C5H5N9 (P-1): calculated and measured properties

Volume. Calculations give 9.84 Å³/atom with r2SCAN+rVV10. In the lab it is 10.63 Å³/atom (293 K, diffraction).